Simulation summary

Calculations on hcp copper (relaxed from P-3m1) with LDA (remark: doubtful: it includes the strain energy of another functional's geometry) yield a ΔE vs. HCP of 0.070 meV/atom. Calculations on rutile MgF2 (space group P42/mnm) (started as Pnnm) with LDA (VWN) (remark: doubtful: it includes the strain energy of another functional's geometry) yield a ΔE relative to the rutile structure of -0.02 meV/atom. Calculations on CaZn5 intermetallic (space group P6/mmm) (in the CaPt5 lattice) with PBE yield an electronic density of states near the Fermi level (within about 0.2 eV) of 0.396 states/eV per atom. Calculations on CuGaSiO4 (space group I2_12_12_1) (pressurized to 3 GPa) with r²SCAN yield an average electron effective mass of 0.50 m_0. With PBE, we obtain for the cesium mercury arsenide CsHg4As3 (space group P4/mmm) an atomic volume of 29.2 Å^3/atom. Calculations on the tungsten molybdenum carbide WMo5C6 (space group Amm2) (under uniaxial strain of -1% in the [001] direction) with PBEsol yield a lattice parameter a of 5.629 Å, a b-axis length of 2.908 Å, a lattice constant c of 14.88 Å, a D_calc of 10.03 g cm⁻³, an avg. NN distance rNN of 2.175 Å and a min. Mo–1NN distance of 2.174 Å. Calculations on the hafnium zirconium selenide HfZrSe4 (space group C2/m) (under uniaxial strain of -1% in the [100] direction) with PBE+D3(BJ) yield an atomic volume of 24.1 Å^3/atom. Calculations on SmRh2InBi intermetallic (space group I4mm) with PBEsol yield a calculated bandgap energy of 0.00 eV. Experiment gives GaAs (P63mc) a highest zone-centre phonon of 267 cm⁻¹ (nanostructure, Raman scattering at room temperature). With PET-MAD-S 1.6 (machine-learned potential), we obtain for wurtzite gallium monoarsenide (remark: without LO-TO splitting) a highest optical phonon frequency at Γ of 260 1/cm. When K2SiO3 (phase not stated) is measured, the density is 2.27 g/cm³. Calculations on potassium metasilicate (space group Cmc2_1) with PBEsol yield a D_calc of 2.563 g cm⁻³, an avg. NN distance rNN of 1.972 Å, a lattice parameter a of 11.55 Å, a b-axis length of 6.536 Å, a lattice constant c of 5.293 Å and an average distance from the K site to its 4 nearest neighbors of 2.676 Å. Calculations on the bismuth iron aluminum oxide Bi2FeAlO6 (space group R3) (under uniaxial strain of +2.25% in the [0001] direction) with PBEsol (remark: not the ground state) yield a lattice parameter a of 5.457 Å, a lattice constant c of 13.86 Å, a D_calc of 8.317 g cm⁻³, an avg. NN distance rNN of 1.992 Å, a min. O–1NN distance of 1.884 Å and a longest O bond length in the first coordination shell of 1.988 Å. Experiment gives TiAg (P4/mmm) a volume of 17.17 Å³/atom (diffraction). Calculations on B11 TiAg (space group P4/nmm) with TPSS yield an atomic volume of 17.0 Å^3/atom. With rigid-ion Morse (force field), we obtain for the barium calcium zirconium oxide BaCaZr2O6 (space group P4/mmm) an atomic volume of 14.4 Å^3/atom. With rSCAN, we obtain for GeSi3C3Sn (space group Cm) an electronic density of states near the Fermi level (within about 0.2 eV) of 0.038 states/eV per atom. With LDA, we obtain for antifluorite sodium monoxide (under uniaxial strain of -2.4% in the [111] direction) (remark: without LO-TO splitting) a highest optical phonon frequency at Γ of 338 1/cm. Calculations on MnVPAs (space group P3m1) with MACE-MPA-0 (machine-learned potential) yield a heat of formation of -0.50 eV per atom. Calculations on La2PdNiGa4 intermetallic (space group Amm2) (under uniaxial strain of -1% in the [010] direction) with revPBE yield an atomic volume of 21.4 Å^3/atom. With SevenNet-l3i5 (machine-learned potential), we obtain for orthorhombic iron diselenide (-1% (010) biaxial strain) (remark: without LO-TO splitting) a highest optical phonon frequency at Γ of 319 1/cm. In the lab, CuTlSe2 (I-42d) shows a = 5.844, c = 11.65 Å (chalcopyrite, 298 K, low-temperature form) and a density of 7.11 g/cm³ (chalcopyrite, low-temperature form). Calculations on chalcopyrite CuTlSe2 with PBEsol yield a lattice parameter a of 5.846 Å, a lattice constant c of 11.79 Å, a D_calc of 7.024 g cm⁻³, an avg. NN distance rNN of 2.467 Å, a min. Tl–1NN distance of 2.711 Å and a longest Tl bond length in the first coordination shell of 2.711 Å. Calculations on a 2D slab of indium gallium selenide In5GaSe6 (biaxially strained in plane by +2.4%) with HSE06@PBE yield an electron affinity of 4.60 eV. Calculations on PbSnHf2O6 (space group P4/mmm) with PBE yield a heat of formation of -2.53 eV per atom. As measured, AlN (P63mc) has a band gap of 6.2 eV (wurtzite, 298 K). With PW91, we obtain for aluminium nitride a calculated min. direct gap of 4.101 eV. In experiments on unstrained TaN (P-6m2), the volume is 10.78 Å³/atom (diffraction). With MACE-MPA-0 (machine-learned potential), we obtain for θ-tantalum(III) nitride (under uniaxial strain of +2.4% in the [1-100] direction) an atomic volume of 11.0 Å^3/atom. With PBE, we obtain for rhombohedral LiMnO2 (space group R-3m) (remark: not the ground state) a magnetic moment of 1.00 Bohr magnetons per atom. Calculations on In5P2Sb3 (space group I-4m2) with SevenNet-0 (machine-learned potential) yield a heat of formation of -0.12 eV per atom. With PBEsol, we obtain for SnSi3O8 (space group P2/m) (+1.6% (001) biaxial strain) an atomic volume of 9.0 Å^3/atom. Measurements on BaSi2 (orthorhombic, Pnma) find a highest zone-centre phonon of 486 cm⁻¹ (film, Raman microscopy). Calculations on barium silicide (space group P6/mmm) (pressurized to 1.5 GPa) with PBE (remark: without LO-TO splitting) yield a highest optical phonon frequency at Γ of 425 1/cm. Calculations on SiSe2 (space group C2) (-1% biaxial strain in the (001) plane) with PBEsol yield a longest Si bond length in the first coordination shell of 2.320 Å and an out-of-plane strain ε⊥ for the (001) orientation of 0.455 %. With PBE, we obtain for RuFe5Pt2 (space group Cmmm) (+2.25% shear strain between [100] and [010]) an avg. NN distance rNN of 2.614 Å, a min. Pt–1NN distance of 2.609 Å and a longest Pt bond length in the first coordination shell of 2.698 Å. Calculations on the barium tin zirconium oxide Ba2SnZrO6 (space group P4/mmm) with PBE yield an average electron effective mass of 0.28 m_0. Calculations on SnSiGe2 (space group P-4m2) (under uniaxial strain of +1.2% in the [001] direction) with GFN1-xTB (tight binding) (remark: without LO-TO splitting) yield a highest optical phonon frequency at Γ of 328 1/cm. Calculations on Al4PAs2Sb (space group R3m) with SevenNet-l3i5 (machine-learned potential) yield a heat of formation of -0.42 eV per atom.